crystal & space group & case & experimental value & theory & remark & result \\
\hline
tetragonal strontium titanium trioxide & - & - & SrTiO3 (Pm-3m): shear modulus = 116.8 GPa, Young's modulus = 285 GPa & r2SCAN & - & arithmetic mean of the Voigt and Reuss shear moduli 101.8 GPa; E$_{VRH}$ 258.4 GPa; C11 333.8 GPa; C12 90.59 GPa; C13 121.6 GPa; C33 344.1 GPa \\
ordered Cs$_{0.25}$K$_{0.75}$Cl & No. 221 & neutral K monovacancy, 32-atom cell & - & PBE & - & average nearest-neighbor outward relaxation at the defect site 0.220 Å; largest displacement of a host atom 0.225 Å \\
BiSeI (bismuth selenide iodide) & No. 62 & - & - & rev-vdW-DF2 & doubtful & harmonic mean of the directional hole effective masses 0.604 mₑ \\
K2NaLiTa4O12 & Amm2 & - & - & HSE03 & doubtful: it includes the strain energy of another functional's geometry & excess enthalpy over a mechanical mixture of Pmm2 KLiTa$_2$O$_6$ and Pmm2 KNaTa$_2$O$_6$ 0.860 meV atom⁻¹ \\
CdMgSSe & Pmm2 & P substituting for S, 1 in 8 & - & r2SCAN & - & cell length a 4.210 Å; lattice parameter b 4.229 Å; lattice parameter c 5.793 Å; average bond length at the dopant site (4 nearest neighbors) 2.555 Å; volumetric strain based on volume per atom 0.370 % \\
CsCl-type ScCu & - & - & volume = 17.26 Å³/atom (diffraction) & PBE & - & volume 17 Å^3/atom \\
Pt2Mo-type VNi2 & Immm & (001) surface, 7.4 Å film & - & r2SCAN & - & DOS within ~0.2 eV of E$_F$ 1.330 states/eV per atom \\
(11$\bar{2}$0)-oriented HgCd$_2$S$_2$Se surface & No. 156 & 6.3 Å film & - & PBEsol & - & ionisation energy 5.6 eV \\